Simulation summary

ThTe2 (thorium ditelluride) [P-3m1, no. 164] | r2SCAN+rVV10 | magnetic moment per atom 0.00 μB/atom
B20 iron germanide [P213, no. 198] | DFT (PBEsol) | magnetic moment per atom 0.51 μB/atom [measured: saturation moment per atom = 0.5 μB (cubic B20)]
Cu2O4Ta [P-1, no. 2] | r2SCAN meta-GGA | magnetic moment per atom 0.00 μB/atom
Bi6Po2Te4Se3 [P-3m1] | r2SCAN+D4 | magnetic moment per atom 0.00 μB/atom